Calculated properties

compound, symmetry, system, experiment, theory, remark, result
SnZnO₃, #127, -, -, PBEsol, -, mh* (harmonic average over directions) 1.526 mₑ; optical transition energy (median) 6.373 eV
Pb₄H₆Cl₁₀Si₄, #2, pressurized to 4.5 GPa, -, GLLB-SC, doubtful, mh* (harmonic average over directions) 0.692 mₑ
LaFI₂, #160, -, -, SCAN+rVV10, -, mh* (harmonic average over directions) 0.750 mₑ
2H-WS2, P63/mmc, +3.6% shear strain between [11-20] and [1-100], "WS2 (single layer, P63/mmc): hole mass = 0.4 m_e (monolayer, film, 110 K, ARPES)", rVV10, -, mh* (harmonic average over directions) 0.675 mₑ; elastic strain energy 6.522 meV/atom; shearing stress 3.115 GPa
ZnCu₂SiSe₂Te₂, #5, -, -, rMGGAC, "doubtful: the run may have ended in a false, metastable or unconverged electronic or spin state", mh* (harmonic average over directions) 0.377 mₑ
33R-SiC, R3m, -, "SiC (6H, P63mc): hole mass = 1 m_e", GFN1-xTB (tight binding), -, mh* (harmonic average over directions) 0.927 mₑ
AlAsO₄, #63, -, -, AK13, doubtful, mh* (harmonic average over directions) 3.359 mₑ
MnZrO₄, #14, pressurized to 1.5 GPa, -, r2SCAN, -, mh* (harmonic average over directions) 2.570 mₑ; maximum atom-resolved spin moment 2.788 μ_B